With PBEsol, Reuss's bound at 300 K, we obtain for La4Pb3 (I-43d) a bulk modulus in the Reuss approximation at room temperature calculated with the PBEsol functional of 46.9 GPa.
With PBEsol, Reuss's bound at 300 K, we obtain for rhombohedral Ho2BeO3(CO3) (R32, rhombohedral) a bulk modulus in the Reuss approximation at room temperature calculated with the PBEsol functional of 107 GPa.
In experiments on ZrC (Fm-3m), the bulk modulus is 214.2 GPa (NaCl type (B1), 298 K, sample density 6.118 g/cm3). Calculations on rock salt zirconium carbide with PBEsol, Reuss's bound at 300 K yield a bulk modulus in the Reuss approximation at room temperature calculated with the PBEsol functional of 229.8 GPa.
Measurements on CaC6 (R-3m) find a bulk modulus of 119 GPa (rhombohedral, 300 K, synchrotron x-ray diffraction in diamond-anvil cell). With PBEsol, Reuss's bound at 300 K, we obtain for rhombohedral CaC6 a bulk modulus in the Reuss approximation at room temperature calculated with the PBEsol functional of 104 GPa.
With PBEsol, Reuss's bound at 300 K, we obtain for monoclinic Zr3C2 (C2/c, monoclinic) a bulk modulus in the Reuss approximation at room temperature calculated with the PBEsol functional of 161.6 GPa.
With PBEsol, Reuss's bound at 300 K, we obtain for CaB2C2 (I4/mcm) a bulk modulus in the Reuss approximation at room temperature calculated with the PBEsol functional of 103.1 GPa.
Calculations on orthorhombic Ba2Pd3Ge5 (Ibam, orthorhombic) with PBEsol, Reuss's bound at 300 K yield a bulk modulus in the Reuss approximation at room temperature calculated with the PBEsol functional of 75 GPa.
With PBEsol, Reuss's bound at 300 K, we obtain for ZrNbC2 (R-3m) a bulk modulus in the Reuss approximation at room temperature calculated with the PBEsol functional of 270 GPa.
Calculations on tetragonal GaAlSb2 (P-4m2, tetragonal) with PBEsol, Reuss's bound at 300 K yield a bulk modulus in the Reuss approximation at room temperature calculated with the PBEsol functional of 51.5 GPa.
Calculations on NdSbTe (P4/nmm) with PBEsol, Reuss's bound at 300 K yield a bulk modulus in the Reuss approximation at room temperature calculated with the PBEsol functional of 62.3 GPa.
Calculations on hexagonal Zr6CoSn2 (P-62m, hexagonal) with PBEsol, Reuss's bound at 300 K yield a bulk modulus in the Reuss approximation at room temperature calculated with the PBEsol functional of 115 GPa.
With PBEsol, Reuss's bound at 300 K, we obtain for tetragonal Tb2ZnSb4 (P-4m2, tetragonal) a bulk modulus in the Reuss approximation at room temperature calculated with the PBEsol functional of 61.6 GPa.